1. CsCaI<sub>2</sub>Br (Pmmm, no. 47), (001) in-plane biaxial strain of -2%: PBEsol distance from bromine to the furthest atom in its first coordination sphere 2.718 Å, strain component in the direction normal to (001) 1.318 %
2. Ge2BiGaS5 (P3m1): rev-vdW-DF2 calculated VBM–CBM gap 0.38 eV
3. Pt<sub>7</sub>Au (Fm-3m, no. 225): PET-OMat-S (machine-learned potential) heat of formation 0.02 eV/atom
4. Pt2Mo-type MoNi<sub>2</sub> (Immm, no. 71): PBE mean atomic volume 12.3 A^3/atom
5. GeS, nanosheet: PBEsol (remark: doubtful) b-axis length 4.004 Å
6. CuInW<sub>2</sub>O<sub>8</sub> (P2, no. 3): PBEsol mean atomic volume 11.5 A^3/atom [measured: CuInW2O8 (C2/c): volume 11.68 Å³/atom (diffraction)]
7. K2W3O9 (P-3m1), -1.5% uniaxial strain along [11-20]: PBEsol density of states within about 0.4 eV of the Fermi energy 0.163 states/eV per atom, E<sub>strain</sub> 2.639 meV/atom, σ<sub>uniaxial</sub> (tensile > 0) -4.309 GPa
8. NbWMo2 (P2/m), +2% biaxial strain in the (001) plane: PET-OMat-S (machine-learned potential) E<sub>strain</sub> 14.07 meV/atom, direction-averaged in-plane stress σ<sub>ip</sub> (positive for tension) 6.761 GPa
9. fluorite-type PtGa<sub>2</sub> (Fm-3m, no. 225), (001) in-plane biaxial strain of +0.8%: r2SCAN (remark: without LO-TO splitting) highest Γ-point phonon frequency 173 cm-1
10. W3S5Se (Cm), +3% biaxial strain in the (001) plane, other dimensions held: GFN1-xTB (tight binding) calculated min. direct gap 1.196 eV
11. 3C-SiC (F-43m), +2.4% shear strain between [001] and [110]: PBE (remark: doubtful) CBM effective mass 0.29 m_e [measured: unstrained SiC (zincblende, F-43m): electron mass 0.31 m_e]
12. TaNbO<sub>5</sub> (P2<sub>1</sub>/m, no. 11), (001) in-plane biaxial strain of -4.5%: PET-MAD-S 1.6 (machine-learned potential) mean atomic volume 13.2 A^3/atom
13. Pb<sub>2</sub>Hg<sub>2</sub>SSe<sub>3</sub> (Pm, no. 6), lattice parameters set to Pb<sub>2</sub>Cd<sub>2</sub>SSe<sub>3</sub> values: PBE+SOC calculated VBM–CBM gap 0.00 eV
14. wurtzite ZnO (P63mc): Tersoff (force field) G<sub>H</sub> 47.50 GPa, VRH-averaged elastic modulus E 128.5 GPa, elastic stiffness c11 212.4 GPa, elastic stiffness c12 116.3 GPa, elastic stiffness c13 108.7 GPa, elastic stiffness c33 219.7 GPa [measured: shear modulus 46.3 GPa (zincite, single crystal, 298 K, constant electric field), Young's modulus 123 GPa (298 K, isotropic average from single-crystal elastic constants), C11 209.7 GPa (zincite, single crystal, 298 K), C12 121.1 GPa (zincite, single crystal, 298 K), C13 101.3 GPa (hexagonal, single crystal, 293 K, ultrasonic), C33 221 GPa (hexagonal, single crystal, 293 K, ultrasonic)]
15. PtNi<sub>3</sub>Cu<sub>2</sub>Al<sub>4</sub> (P3m1, no. 156), (10-10) in-plane biaxial strain of +0.5%: PW91 density of states within about 0.2 eV of the Fermi energy 0.526 states/eV per atom, E<sub>strain</sub> 0.550 meV/atom, direction-averaged in-plane stress σ<sub>ip</sub> (positive for tension) 1.120 GPa
16. HfTiS<sub>4</sub> (P3m1, no. 156): rev-vdW-DF2 (remark: without LO-TO splitting) highest Γ-point phonon frequency 347 cm-1
17. WMoN<sub>2</sub> (P3m1, no. 156): PBE cell length a 2.858 Å, lattice constant c 11.51 Å, mass density 12.55 g/cm3, mean nearest-neighbour distance 2.163 Å, minimum distance from W to its nearest neighbors 2.136 Å, distance from tungsten to the furthest atom in its first coordination sphere 2.255 Å
18. WMoS3Se (P3m1), +1.6% biaxial strain in the (0001) plane: rev-vdW-DF2 mean atomic volume 19.1 A^3/atom
19. Sn<sub>2</sub>SSe, nanosheet, in-plane uniaxial ε = +0.8%, ⊥ shortest lattice translation: HSE06@PBE calculated min. direct gap 1.589 eV
20. SiGe (Cm, no. 8): rSCAN calculated VBM–CBM gap 0.75 eV [measured: Si0.5Ge0.5 (alloy, amorphous): optical gap 1.45 eV (film, hydrogenated a-Si,Ge:H, about 50 at.% Ge, glow discharge, Tauc plot)]
21. delta-MoN (P63mc): r2SCAN cell length a 5.749 Å, lattice constant c 5.640 Å, mass density 9.049 g/cm3, mean nearest-neighbour distance 2.143 Å, minimum distance from Mo to its nearest neighbors 2.129 Å, distance from molybdenum to the furthest atom in its first coordination sphere 2.224 Å [measured: a = 5.725, c = 5.608 Å (hexagonal, N superlattice); MoN (hexagonal): density 9.18 g/cm³ (theoretical density)]
22. Zr<sub>2</sub>V<sub>3</sub>N<sub>5</sub> (R-3m, no. 166): PBEsol density of states within about 0.2 eV of the Fermi energy 0.660 states/eV per atom, largest single-site spin moment (m<sub>max</sub>) 0.000 μB
23. Cd<sub>3</sub>ZnSe<sub>4</sub> (Pm, no. 6): PET-OMAD-S+D3(BJ) (machine-learned potential) mean atomic volume 25.8 A^3/atom
24. NiAgSn<sub>8</sub> (C222, no. 21): vdW-DF-cx heat of formation -0.05 eV/atom
25. K2NiF4-type Ba<sub>2</sub>PbO<sub>4</sub>, under an applied pressure of 10 GPa: PBE volume strain ε<sub>V</sub> -9.009 %
26. Pd<sub>2</sub>CoNi (P3m1, no. 156): BLYP density of states within about 0.2 eV of the Fermi energy 1.214 states/eV per atom, average Fermi velocity 2.808 10⁵ m/s, spin polarization near E<sub>F</sub> -69.47 %, largest single-site spin moment (m<sub>max</sub>) 1.866 μB
27. InGaSb<sub>2</sub> (Pmmn, no. 59), under an applied pressure of 4 GPa: PET-MAD-S 1.6 (machine-learned potential) mean atomic volume 24.4 A^3/atom
28. Ru<sub>7</sub>Ni<sub>3</sub> (Amm2, no. 38), (100) in-plane biaxial strain of +0.8%: PET-OMat-S (machine-learned potential) mean atomic volume 13.1 A^3/atom
29. Ga<sub>5</sub>Al<sub>3</sub>Se<sub>8</sub> (P3m1, no. 156), (0001) in-plane biaxial strain of +2%: HSE06@PBE calculated VBM–CBM gap 1.56 eV
30. SnSi3Ge4 (Amm2): PBEsol cell length a 4.021 Å, b-axis length 8.056 Å, lattice constant c 11.39 Å, mass density 4.443 g/cm3, mean nearest-neighbour distance 2.430 Å, minimum distance from Ge to its nearest neighbors 2.385 Å
31. CaTiB4C4 (P4/m), -1% biaxial strain in the (001) plane: PBEsol density of states within about 0.2 eV of the Fermi energy 0.133 states/eV per atom, E<sub>strain</sub> 4.973 meV/atom, direction-averaged in-plane stress σ<sub>ip</sub> (positive for tension) -8.419 GPa
32. Ti2TaCo6Pt3 (Pmm2): LDA heat of formation -0.53 eV/atom